First-principles data

| compound | symmetry | functional | result | lab value |
|---|---|---|---|---|
| HgZnS2 | P6_3mc, hexagonal | PBEsol | effective mass of electrons 0.06 m_0 | - |
| palladium (Pd) | - | PBE | average volume per atom 15 Å^3/atom | volume = 14.71 Å³/atom (diffraction) |